First-principles data

tetragonal C1 Ce2 Sc2 Si2 (I4/mmm, #139) was studied in r2SCAN, where its magnetic moment at the Ce site equals 0.92 μ_B.
Within r2SCAN, Y2ScAuO (P4/mmm) is found to have a magnetic moment at the Sc site of 0.05 μ_B.
monoclinic Ce1 Cr1 K2 Se4 (P2/m, #10) was studied in r2SCAN+rVV10, where its magnetic moment at the Ce site equals 0.87 μ_B and its magnetic moment at the Cr site equals 3.20 μ_B.
Within r2SCAN, tetragonal Ca2 Fe1 Ge3 Pt4 (P4̄m2, #115) is found to have a magnetic moment at the Ca site of -0.04 μ_B and a magnetic moment at the Fe site of 3.15 μ_B.
In experiments on Fe3Sn (P63/mmc), the ordered moment is 2.2 μB (for Fe, saturation magnetisation). Within r2SCAN, hexagonal Fe₃Sn is found to have a magnetic moment at the Fe site of 2.78 μ_B and a magnetic moment at the Sn site of -0.10 μ_B.
triclinic C₁₈H₂₈MnN₆O₂S₂ (P1̄, #2) was studied in r2SCAN+rVV10, where its magnetic moment at the Mn site equals 4.17 μ_B.
Within r2SCAN+rVV10, CsAgIrCl6 (P312) is found to have a magnetic moment at the Ag site of 0.18 μ_B, a magnetic moment at the Ir site of 0.34 μ_B and a magnetic moment at the Cl site of 0.05 μ_B.
monoclinic Ba1 F7 V1 Zn1 (P2₁/c, #14) was studied in r2SCAN+U, where its magnetic moment at the V site equals 1.50 μ_B.
Within r2SCAN, rhombohedral Co15 Fe2 La2 (R3̄m, #166) is found to have a magnetic moment at the La site of -0.28 μ_B and a magnetic moment at the Fe site of 2.94 μ_B.
Within r2SCAN+rVV10, triclinic Cl6 Cu2 K1 Sr1 (P1̄, #2) is found to have a magnetic moment at the Cu site of 0.35 μ_B.
Within r2SCAN+rVV10, Li2UBr6 (P-31c) is found to have a magnetic moment at the U site of 1.96 μ_B.
Within r2SCAN+U, cubic Co1 Cs2 F6 Sr1 (Fm3̄m, #225) is found to have a magnetic moment at the Co site of 2.67 μ_B.
Within r2SCAN, CsBa2PuO5 (Immm) is found to have a magnetic moment at the Pu site of 2.76 μ_B.
orthorhombic Fr1 K2 O2 Pt1 (Pnnm, #58) was studied in r2SCAN, where its magnetic moment at the Pt site equals 0.40 μ_B and its magnetic moment at the O site equals 0.21 μ_B.
Within r2SCAN, Zr3TiCo8 (R3m) is found to have a magnetic moment at the Ti site of -0.75 μ_B.
Within r2SCAN, Y2TaNbGe2 (P-4m2) is found to have a magnetic moment at the Y site of 0.23 μ_B, a magnetic moment at the Ta site of 0.05 μ_B and a magnetic moment at the Nb site of 0.06 μ_B.
TiV6Cr2 (C2/m) was studied in r2SCAN, where its magnetic moment at the Ti site equals 0.11 μ_B and its magnetic moment at the Cr site equals -0.92 μ_B.
Within r2SCAN, tetragonal Na2 O7 Pa2 Rb1 (I4/mmm, #139) is found to have a magnetic moment at the Pa site of 0.04 μ_B.
Within r2SCAN, tetragonal Fe2 Ni1 Pt1 (I4/mmm, #139) is found to have a magnetic moment at the Fe site of 3.12 μ_B, a magnetic moment at the Ni site of 0.78 μ_B and a magnetic moment at the Pt site of 0.39 μ_B.
Within r2SCAN, Sc3SiN (P4/mbm) is found to have a magnetic moment at the Si site of -0.03 μ_B.
Within r2SCAN+U, monoclinic Br4 Cs2 F2 U1 (C2/m, #12) is found to have a magnetic moment at the U site of 1.59 μ_B and a magnetic moment at the F site of -0.04 μ_B.
tetragonal Ni4 Pd3 V1 (I4/mmm, #139) was studied in r2SCAN, where its magnetic moment at the V site equals -0.67 μ_B and its magnetic moment at the Ni site equals 0.24 μ_B.
rhombohedral Cu1 La2 O6 Zn1 (R3̄, #148) was studied in r2SCAN, where its magnetic moment at the Cu site equals 0.58 μ_B and its magnetic moment at the O site equals 0.07 μ_B.
Within r2SCAN, Mn2Fe3Al4 (P-3m1) is found to have a magnetic moment at the Mn site of 3.29 μ_B.